DFT results

Task: estimate the r²SCAN+rVV10 result for GaAlSe3 (R3m).
Answer: volume 22.8 Å³/atom

Task: estimate the r²SCAN+rVV10 result for CsRbTe3 (#36).
Answer: volume 42.7 Å³/atom

Task: estimate the r2SCAN result for BaHf6N9 (#162).
Answer: volume 15.7 Å³/atom

Q: What does r2SCAN give for Sr2ZrGe4O12 (P4/nbm)?
A: The volume is 13.8 Å³/atom.

Task: estimate the r2SCAN result for NiIrSn2 (#164).
Answer: volume 18.3 Å³/atom

Q: What does HSEsol give for Cs2MgGeTe2S2 (#113)?
A: The volume is 32.9 Å³/atom.

Q: What does r2SCAN give for GeSi (#151)?
A: The volume is 23.1 Å³/atom.

Task: estimate the r2SCAN result for Pt3Ge (I4/mcm).
Answer: volume 15.8 Å³/atom

Q: What does r2SCAN give for Li5MnN2 (Pmmm)?
A: The volume is 11.1 Å³/atom.

Experiment gives CsNO3 (P31) a volume of 18.00 Å³/atom (diffraction).
Q: What does r²SCAN+rVV10 give for cesium nitrate (#59)?
A: The volume is 16.7 Å³/atom.

Q: What does HSE06+D3 give for PbF3 (P42/m)?
A: The volume is 15.5 Å³/atom.

Task: estimate the r2SCAN result for BiAlTeO6 (#149).
Answer: volume 12.4 Å³/atom

Task: estimate the r2SCAN result for YSbO3 (#14).
Answer: volume 16.8 Å³/atom

Task: estimate the PBE0 result for cesium tellurate (#62).
Answer: volume 24.9 Å³/atom

Q: What does r²SCAN+rVV10 give for B9C2N9 (#160)?
A: The volume is 5.8 Å³/atom.

Task: estimate the r2SCAN result for BaZr4N6 (#11).
Answer: volume 15.6 Å³/atom